Computed values

Crystal, Symmetry, System, Method, V/N [Å³/atom], experiment
ordered Ge₀.₇Si₀.₃, "R3m, rhombohedral", biaxially strained by +1.5% in the (0001) plane, GFN1-xTB (tight binding), 24.1, -
cubic double perovskite Sr₂MgTeO₆, -, -, PBE, 12.9, -
Ru2O3, R-3c, -, PET-OMat-S (machine-learned potential), 10.7, -
willemite-II Si3N4, I-43d, -, PW91, 9.7, "Si3N4 (P63/m): volume 10.39 Å³/atom (200 K, diffraction)"
AlSn₂, "I4/mmm, tetragonal", -, PBE, 24.2, -
Fe₂Rb₃F₇, "I4/mmm, tetragonal", -, PBE+U, 17.0, -
Li2ScTaS4, P2/m, -3% uniaxial strain along [010], PBE, 16.6, -
CoRuB₂, "P2₁/m, monoclinic", -, MACE-MPA-0 (machine-learned potential), 8.9, -